Crystal  Space group  System  expt.  Theory  Remark  Result
VCuO3  No. 62  -  -  r²SCAN+U  -  bulk modulus 53 GPa
Mn8ZnCa7Te8O48  No. 149  (0001) face  -  r²SCAN+U  may be polar  surface energy 1.73 J/m2
Ti2O3  No. 71  -  Ti2O3 (R-3c): volume = 10.44 Å³/atom (diffraction)  hybrid DFT (HSE06)  -  volume 11.1 Å³/atom
TiTe3  P21/m  -  -  vdW-DF-cx  -  volume 26.2 Å³/atom
GaCo2Ge2  No. 164  -  -  DFT (r2SCAN)  -  bulk modulus 156 GPa
Au4BaK2  No. 166  -  -  DFT (r2SCAN)  -  magnetic moment 0.00 μB/atom
Ta3HfCs2O9F3  No. 198  -  -  hybrid DFT (HSE06)  -  calculated band gap 5.96 eV
Tc2Mo2C3  No. 194  (10-10) face  -  DFT (PBEsol)  -  surface energy 3.43 J/m2
2H-MnBaO3  No. 194  -  ordered moment = 1.31 μB (for Mn, 1.7 K, neutron powder diffraction)  r²SCAN+U  -  largest atomic moment 2.54 μB; magnetisation 0.00 T; lead of parallel spins over the best other order -106 meV per magnetic atom
Cd2SeS  No. 166  -  -  hybrid DFT (HSE06)  -  calculated band gap 0.62 eV
Bi6Al2Mn7  No. 12  -  -  DFT (r2SCAN)  -  calculated band gap 0.00 eV
Co2UGe2  No. 139  (1 0 3) face  -  RPBE  -  adsorption energy of N by RPBE -0.71 eV
Zr4KO2N3  No. 166  -  -  DFT (r2SCAN)  -  bulk modulus 177 GPa
Sr2GeO4  No. 227  -  -  DFT (r2SCAN)  -  magnetic moment 0.00 μB/atom
PbBaS2  No. 166  -  -  hybrid DFT (HSE06)  -  calculated least direct gap 2.55 eV
GaBe2CuTe4  No. 82  -  -  hybrid DFT (HSE06)  -  magnetic moment 0.00 μB/atom
tetragonal SnP  -  (1 1 0) face  -  the study of adsorption in HSE06 (starting from r²SCAN's structures)  -  adsorption energy of CO by HSE06 -0.01 eV
Ti3BeCs2O8  No. 4  -  -  DFT (r2SCAN)  -  formation energy -2.97 eV/atom
BeNiCoSi  No. 216  -  -  DFT (r2SCAN)  -  volume 9.7 Å³/atom
Ta4C3Sb2  No. 164  -  -  r²SCAN+rVV10  -  density 11.87 g/cm³; cohesive energy 7.39 eV/atom; states at Fermi level 0.404 per eV per atom
Co32Si15B  No. 8  -  -  DFT (r2SCAN)  -  formation energy -0.29 eV/atom
Hf3N4  No. 166  point defect V_N^×, in the nitrogen-rich limit  -  DFT (r2SCAN)  -  formation energy 3.34 eV
NiSiF6  No. 148  -  -  r²SCAN+U  the magnetic order is undecided  magnetic moment 0.25 μB/atom
PbTaHf  No. 129  -  -  DFT (r2SCAN)  -  formation energy 0.04 eV/atom
MoGe2  Pnma  -  volume = 15.65 Å³/atom (diffraction)  DFT (r2SCAN)  -  volume 15.7 Å³/atom
Mg6Pt5Zn  P2/m  -  -  DFT (r2SCAN)  -  volume 15.7 Å³/atom
Ta2AgF12  No. 2  -  -  r²SCAN+rVV10  -  density 5.54 g/cm³; energy above competing phases -10 meV/atom; cohesive energy 5.07 eV/atom
InBO3  Cmcm  -  InBO3 (R-3c): volume = 10.36 Å³/atom (296 K, diffraction)  r²SCAN+rVV10  -  volume 10.8 Å³/atom
Be2GeSiBN5  C2  (21-1) surface  -  DFT (r2SCAN)  may be polar  surface energy 2.47 J/m2
Nb29N49  No. 8  -  -  DFT (PBEsol)  -  formation energy -0.87 eV/atom
Pt16Co8BP3  No. 99  -  -  DFT (r2SCAN)  -  calculated band gap 0.00 eV
vacancy-ordered double perovskite Cs2TeI6  -  -  -  DFT (r2SCAN)  -  bulk modulus 10 GPa